First-principles data

TlPF₆ (space group No. 166), -0.8% (0001) biaxial strain by optB88-vdW => energy relative to the unstrained structure 0.479 meV atom⁻¹, direction-averaged in-plane stress σ_ip (positive for tension) -0.552 GPa
Na₄Ag₂Br₅Cl (space group No. 65) by r2SCAN => ε_s 11.0
Rb₄Au₄Se₂TeS (space group No. 44) by r2SCAN+D3(BJ)-ATM+SOC => volume per atom 32.4 Å3/atom
Bi2OS2 (space group P4/nmm), +2.25% shear strain between [001] and [100] by HSE06+D3 => theoretical energy gap 1.20 eV; vs measured: unstrained Bi2OS2 (tetragonal layered, CeOBiS2 type, P4/nmm): band gap = 0.99 eV (powder, diffuse reflectance)
RuPd₂NiGe₂ (space group No. 115) by HSE06 => average DOS within approximately ±0.2 eV of the Fermi level 0.481 states/eV per atom
SnBr₂I₂ (space group No. 15), under an applied pressure of 3 GPa by r2SCAN+D3(BJ) => unit-cell parameter a 12.64 angstrom, lattice constant b 5.538 angstrom, length of lattice vector c 10.75 angstrom, ρ 5.242 g cm⁻³, average nearest-neighbor distance 2.540 angstrom, shortest Br nearest-neighbour distance 2.467 angstrom; vs measured: SnBr2I2 (phase not stated) at ambient pressure: density = 3.631 g/cm³ (288 K)
VNi₆Bi (space group No. 123), -1% (001) biaxial strain by N12 => theoretical energy gap 0.00 eV
WMo₂Pt (space group No. 123) by r2SCAN => enthalpy of formation -0.04 eV atom⁻¹
CsDyS₂ (space group No. 194) by PBEsol => average DOS within approximately ±0.2 eV of the Fermi level 1.490 states/eV per atom, spin polarization ratio near the Fermi energy -100 %, largest on-site spin moment 4.820 Bohr magnetons
LaSeF (space group P4/nmm), on the lattice of LaSF by r2SCAN => theoretical energy gap 1.45 eV; vs measured: unstrained LaSeF (P4/nmm): band gap = 2.3 eV (powder, diffuse reflectance)
CdHgS₂ (space group No. 122), +1% (100) biaxial strain by PBEsol => theoretical energy gap 0.16 eV
PtO₂ (space group No. 186), +1% (0001) biaxial strain by evGW@r2SCAN => theoretical lowest direct bandgap 3.651 eV
Ru₅Ge (space group No. 164), constrained to the Fe₅Ge lattice by HSE06 (remark: without LO-TO splitting) => top zone-centre optical mode 288 1/cm
TaRh₂Ni (space group No. 123) by PET-OMat-S (machine-learned potential) => bulk modulus 243 GPa
InAlP₂ (space group No. 122), +1.5% (001) biaxial strain by rVV10 => theoretical lowest direct bandgap 1.315 eV; vs measured: In0.5Al0.5P (zincblende random alloy, F-43m): smallest direct gap = 2.6 eV (film, low-temperature optical absorption)
HfTe (space group No. 187) by GAM (remark: doubtful: it relaxed to a cell whose proportions differ from the given one's by over 8%; without LO-TO splitting) => top zone-centre optical mode 181 1/cm
Mg2RuSn (space group P63/mmc), on the lattice of Mg2RuGa by r2SCAN => average nearest-neighbor distance 2.656 angstrom, mean Sn-site bond distance (CN = 3) 2.495 angstrom
theta-Al₂O₃, -1% (001) biaxial strain by CAM-B3LYP => theoretical energy gap 10.14 eV; vs measured: unstrained Al2O3 (θ, C2/m): band gap = 7.4 eV
Rb₄Pd₂AsP₃ (space group No. 6) by MACE-MPA-0 (machine-learned potential) => transverse acoustic velocity v_T in polycrystalline form 1.683 km/s, Debye characteristic temperature from elastic data 179.5 K
SnGe (space group No. 187), -1.5% [0001] uniaxial strain by GFN1-xTB (tight binding) => volume per atom 28.2 Å3/atom
MoNi3Zn2 (space group P4/mmm) by r2SCAN+rVV10 => average DOS within approximately ±0.2 eV of the Fermi level 0.532 states/eV per atom
CaZrIr₂ (space group No. 123) by SOGGA => bulk modulus 134 GPa
Ti₂HgIBr₃ (space group No. 8) by rVV10 (remark: doubtful: it includes the strain energy of another functional's geometry) => enthalpy of formation -1.05 eV atom⁻¹
Tl2O2ClI (space group Pmm2), +3.6% biaxial strain in the (001) plane by r2SCAN+D3(BJ) => energy relative to the unstrained structure 20.29 meV atom⁻¹, direction-averaged in-plane stress σ_ip (positive for tension) 3.752 GPa
PbO2 (space group Pnnm), at 3 GPa by PBEsol => wavenumber of the lowest-lying optical phonon at the Brillouin zone centre (negative if imaginary) 86.70 1/cm
ZnAl₂SeTe₃ (space group No. 1), -1.5% [001] uniaxial strain by RS-DDH => theoretical lowest direct bandgap 2.566 eV
NiAuIn2 (space group P-3m1) by r2SCAN+rVV10 => volume per atom 19.4 Å3/atom
ScZr₂Si (space group No. 119), constrained to the ScZr₂Al lattice by vdW-DF => average DOS within approximately ±0.2 eV of the Fermi level 1.121 states/eV per atom, mean Fermi velocity ⟨v_F⟩ 2.542 10⁵ m/s
Ti₂Pt₂GeSn (space group No. 160) by PET-OMAD-S (machine-learned potential) => wavenumber of the lowest-lying optical phonon at the Brillouin zone centre (negative if imaginary) 73.48 1/cm
TiVMo₂O₆ (space group No. 146) by PET-OMat-S (machine-learned potential) => volume per atom 11.8 Å3/atom
BePb2SnTe4 (space group P2/m) by PBEsol => volume per atom 28.9 Å3/atom
CsZnTlF₄ (space group No. 107), +2% [001] uniaxial strain by MGGAC => theoretical lowest direct bandgap 4.721 eV